First-principles data

formula  space group  system  observed  theory  result
MgPb$_{3}$S$_{2}$SeTe  No. 107  -  -  r2SCAN  V/N 28 Å3/atom
TaCu4Al3  P4/mmm  -  -  r2SCAN  unit-cell parameter c 12.70 Å
U$_{2}$Co$_{2}$Ga  No. 127  -  -  LDA  ΔE$_{f}$ -0.2 eV atom⁻¹
KBe2BO3F2  R32  -  -  PBEsol  static k value 6
SnGeO4  Cmmm  -  -  TPSS  harmonic average of the effective mass of holes over crystal directions 1.369 m0
C$_{36}$H$_{22}$Br$_{3}$N$_{10}$  No. 2  -  volume 12.88 Å³/atom (293 K, diffraction)  r²SCAN+D3(BJ)  V/N 12 Å3/atom
C$_{5}$N$_{4}$  No. 161  at 1 GPa  -  HSE06+D3  volumetric change -8.949 %
KGaBr6  P1  -  -  r2SCAN  V/N 38 Å3/atom
Ni2NbGe2  I4/mmm  -  -  PBEsol  V/N 14 Å3/atom
Ba$_{3}$Ga$_{4}$Pb$_{2}$  No. 12  -  -  PBEsol  calculated electronic band gap 0.0 eV
Mn$_{2}$Fe$_{5}$Ga  No. 139  -  -  PBEsol  V/N 11 Å3/atom
caesium iodate  No. 160  -0.8% biaxial strain in the (0001) plane  unstrained CsIO3 (R3m): volume 20.37 Å³/atom (296 K, diffraction)  r2SCAN  V/N 20 Å3/atom